DFT results

Al₆N₅P in #8, -3% biaxial strain parallel to (001)
functional: MACE-MPA-0 (machine-learned potential)
V/N: 11.7 Å³ per atom

WTiO4 in P-421m, +3% biaxial strain in the (001) plane
functional: PBEsol
a-axis length: 4.905 Å
c-axis lattice parameter: 5.572 Å
ρ_calc: 7.324 g/cm³
average nearest-neighbor distance ⟨dNN⟩: 1.980 Å
smallest first-neighbour distance of oxygen: 1.974 Å
largest O–ligand distance in the first coordination shell: 2.101 Å

antiperovskite AlTi₃N, pressurized to 3 GPa
functional: LDA
remark: without LO-TO splitting
maximum zone-center phonon frequency (no LO-TO splitting): 691 cm^-1

CuBiNCl in R3m
functional: LDA
V/N: 16.7 Å³ per atom

Lu2TaNbO8 in P2
functional: vdW-DF2
hole conductivity effective mass (directional harmonic mean): 1.814 mₑ

RbScO2 in P63/mmc, -4.5% biaxial strain in the (0001) plane, other dimensions held
functional: PET-MAD-S 1.6 (machine-learned potential)
E_strain: 57.25 meV atom⁻¹
average in-plane stress (tensile positive): -15.36 GPa

NiAg in R-3m
functional: PET-OMat-S (machine-learned potential)
softest optical mode frequency at q = 0 (negative if unstable): 109.2 cm^-1

CrV in #221
functional: PBEsol
remark: without LO-TO splitting
maximum zone-center phonon frequency (no LO-TO splitting): 324 cm^-1

rock-salt TiC in #225, pressurized to 7.5 GPa
functional: PBEsol
a-axis length: 4.255 Å
ρ_calc: 5.164 g/cm³
average nearest-neighbor distance ⟨dNN⟩: 2.127 Å
smallest first-neighbour distance of carbon: 2.127 Å
largest C–ligand distance in the first coordination shell: 2.127 Å
relative volume change: -2.627 %
expt.: TiC (Fm-3m) at ambient pressure: a = 4.32 Å, density = 4.95 g/cm³ (theoretical (fully dense))

Sn₂SrCaO₆ in #123, pressurized to 12 GPa
functional: PBEsol
a-axis length: 5.597 Å
c-axis lattice parameter: 3.956 Å
ρ_calc: 6.179 g/cm³
average nearest-neighbor distance ⟨dNN⟩: 2.141 Å
smallest first-neighbour distance of tin: 1.978 Å
largest Sn–ligand distance in the first coordination shell: 1.979 Å

Co3Cu2 in P-3m1, +1.2% uniaxial strain along [0001]
functional: PBEsol
magnetic moment: 0.92 μ_B/atom

Bi3SbTe6 in Pm, +1.5% biaxial strain in the (001) plane
functional: PBE+D3(BJ)
E_strain: 2.890 meV atom⁻¹
average in-plane stress (tensile positive): 0.919 GPa

Li2ZrMoO6 in R3, at 7.5 GPa
functional: PBEsol
remark: doubtful
hole conductivity effective mass (directional harmonic mean): 1.961 mₑ

Fe₂YSi₂ in #139
functional: PBE
remark: doubtful: it includes the strain energy of another functional's geometry
E_form: -0.66 eV/atom

Pb₂SiGe₃ in #156
functional: PBE
D(E) averaged from about 0.2 eV below to about 0.2 eV above EF: 0.156 states/eV per atom

BaPbZr2O6 in P4/mmm
functional: PBEsol
a-axis length: 4.164 Å
c-axis lattice parameter: 8.323 Å
ρ_calc: 7.168 g/cm³
average nearest-neighbor distance ⟨dNN⟩: 2.249 Å
smallest first-neighbour distance of zirconium: 2.060 Å
largest Zr–ligand distance in the first coordination shell: 2.101 Å

PtTe₂ in #164, -1.5% biaxial strain parallel to (10-10), zero out-of-plane strain
functional: PBEsol
softest optical mode frequency at q = 0 (negative if unstable): 108.2 cm^-1

CrCl₃, isolated sheet, using the CrBr₃ cell parameters
functional: LDA
valence band maximum below the vacuum level: 6.65 eV

Nb₂TaC₃ in #164, -0.8% biaxial strain parallel to (0001)
functional: PBE
(0001) out-of-plane strain: 0.571 %

NiCo5Pd2 in P3m1, +3% biaxial strain in the (0001) plane
functional: LDA
(0001) out-of-plane strain: -2.189 %

Cs2NaGaCl6 in P4/mmm
functional: PET-OMat-S (machine-learned potential)
remark: without LO-TO splitting
maximum zone-center phonon frequency (no LO-TO splitting): 399 cm^-1

Li2Ni3NbO8 in P63mc, -3% biaxial strain in the (0001) plane
functional: SevenNet-l3i5 (machine-learned potential)
V/N: 10.0 Å³ per atom

TaTiBa₂O₆ in #123
functional: r2SCAN
remark: doubtful: it includes the strain energy of another functional's geometry
E_form: -3.35 eV/atom

AlGaN₂ in #156, +2.4% uniaxial deformation along [1-100]
functional: HSE06@PBE
computed direct gap Eg,dir: 3.723 eV